[PBEsol] ordered Ga0.5Al0.5N [P3m1, #156], -1% axial strain in the [0001] direction: lowest optical phonon at the zone centre (negative if imaginary) = 117.5 cm⁻¹, mean electronic relative permittivity = 5.111, long-wavelength refractive index (mean over directions) = 2.261, birefringence (extraordinary less ordinary index) = 0.031; vs experiment: Ga0.5Al0.5N (alloy, P63mc): electronic permittivity = 4.4 (film, in the basal plane, infrared ellipsometry)
[PBEsol] yttrium oxide chloride (YOCl), 2D form, in the BiOCl lattice: mean distance to the nearest neighbour = 2.505 Å, height between the outermost atoms = 5.118 Å, mean distance from the Y site to its 4 nearest neighbours = 2.218 Å
[rev-vdW-DF2] MgPbO2 [P4mm, #99], in the MgSnO2 lattice: mean distance to the nearest neighbour = 2.126 Å, mean distance from the Pb site to its 4 nearest neighbours = 2.315 Å
[SCAN] TaSnS4 [Cmmm, #65] (remark: doubtful: it includes the strain energy of another functional's geometry): energy of formation = -0.63 eV/atom
[PBEsol] MgCdZn6O8 [Cm, #8], (001) plane strained biaxially by -0.5%: volume = 12.2 Å³/atom
[PBE] Hf3NbO8 [P-4m2], -0.8% biaxial strain in the (110) plane: energy relative to the unstrained cell = 1.908 meV/atom, mean in-plane stress, positive in tension = -3.142 GPa
[PET-OMat-S (machine-learned potential)] ordered Ga0.5Al0.5Bi [P3m1, #156], in the GaAlSb2 lattice (remark: without LO-TO splitting): top optical phonon = 309 cm-1
[LDA] TiV [I41/amd]: density of states within about 0.2 eV of the Fermi level = 1.976 states/eV per atom